* Sr2Pt3Zn5 (Ibam): r²SCAN average volume per atom 20 A^3/atom
* C7H2BrF4NO (P-1): r2SCAN+rVV10 average volume per atom 12 A^3/atom [expt.: volume 12.15 Å³/atom (143 K, diffraction)]
* Cs2LaCeS4 (P2/m): r2SCAN+rVV10 average volume per atom 32 A^3/atom
* Sc4RhPd2In (R-3m): r²SCAN average volume per atom 19 A^3/atom
* C10H11NO2S (P-1): r2SCAN+rVV10 average volume per atom 9 A^3/atom
* Ti6InSi (P-6m2): r²SCAN average volume per atom 17 A^3/atom
* RhPS4 (P-1): r2SCAN+rVV10 average volume per atom 21 A^3/atom
* Zr7Pd3 (P6_3mc): r²SCAN average volume per atom 21 A^3/atom
* Ti4Ni3Ga (R-3m): r²SCAN average volume per atom 14 A^3/atom
* CaCu2F6 (I4/mmm): r2SCAN+U average volume per atom 12 A^3/atom
* La8CoAu2 (C2/m): r²SCAN average volume per atom 33 A^3/atom
* Pd3Au4Zn2 (Immm): r²SCAN average volume per atom 16 A^3/atom
* Sn3TeSe3 (P2_1/m): r2SCAN+rVV10 average volume per atom 29 A^3/atom
* BaSr2Ca (Pmm2): r²SCAN average volume per atom 55 A^3/atom
* C5H7Cl3N2O (P2_1/c): r2SCAN+rVV10 average volume per atom 12 A^3/atom [expt.: volume 12.31 Å³/atom (153 K, diffraction)]
* C12H26Cl4N2O2Pt (P-1): r2SCAN+rVV10 average volume per atom 10 A^3/atom [expt.: volume 10.80 Å³/atom (293 K, diffraction)]
* Na2CeHfSe4 (P2/m): r2SCAN+rVV10 average volume per atom 24 A^3/atom
* Rh2SbAs (Pmn21): r²SCAN average volume per atom 17 A^3/atom
* Na2SiTeO6 (R3): r²SCAN average volume per atom 11 A^3/atom
* FrAs4O6At (P6/mmm): r2SCAN+rVV10 average volume per atom 20 A^3/atom
* K3ScPu2O9 (P-3m1): r²SCAN average volume per atom 14 A^3/atom
* SrRuO3 (P6_3/mmc): r²SCAN average volume per atom 13 A^3/atom [expt.: SrRuO3 (Pnma): volume 12.08 Å³/atom (diffraction)]
* LaRhPtAl5 (Imm2): r²SCAN average volume per atom 19 A^3/atom
* Sr2Ir2Cu (Immm): r²SCAN average volume per atom 22 A^3/atom
* LaFe2As2 (I4/mmm): r²SCAN average volume per atom 19 A^3/atom
* TaVGaC (P6_3mc): r²SCAN average volume per atom 13 A^3/atom
* K2MnNp2Se6 (C2/m): r2SCAN+rVV10 average volume per atom 30 A^3/atom
* Cs4SiS4 (P4_2/nmc): r2SCAN+rVV10 average volume per atom 35 A^3/atom
* RaSrCu2O4 (P4/mmm): r²SCAN average volume per atom 15 A^3/atom
* Pd3Pt2In (P2_1/m): r²SCAN average volume per atom 16 A^3/atom
* Rh2SnAs (P21/m): r²SCAN average volume per atom 17 A^3/atom
* CaCo4Sn4Ge2 (I-42m): r²SCAN average volume per atom 17 A^3/atom